DFT results

forsterite (Mg₂SiO₄) in Pnma, #62 by optB86b-vdW -> lattice constant a 10.228 Å, lattice constant b 6.002 Å, lattice constant c 4.781 Å [experiment: a = 10.187, b = 5.977, c = 4.75 Å (298 K, diffraction, on the paper's own axes)]
ZnIn2Te4 in I-4 by PBE+D3 -> formation energy -0.31 eV per atom
rhombohedral SbAs in R3m, #160 by r²SCAN+D4 -> formation energy -0.01 eV per atom
pyrite-type ZnS₂ by PBEsol -> formation energy -0.44 eV per atom
C15 CeAl₂ by rev-vdW-DF2 -> bulk modulus 74 GPa [experiment: bulk modulus 63 GPa (C15 Laves, powder, 298 K, methanol-ethanol medium, high-pressure XRD)]
demicheleite-(Br) (BiSBr) in Pnma by LDA -> formation energy -0.57 eV per atom [experiment: formation enthalpy -168 kJ/mol (give or take 0.02, at 298 K, from decomposition pressures)]
rutile MnF₂ in P4₂/mnm, #136 by B3LYP -> bulk modulus 88 GPa [experiment: bulk modulus 88.3 GPa (ultrasonics)]
spinel-type K₂Cd(CN)₄ by BEEF-vdW -> bulk modulus 16 GPa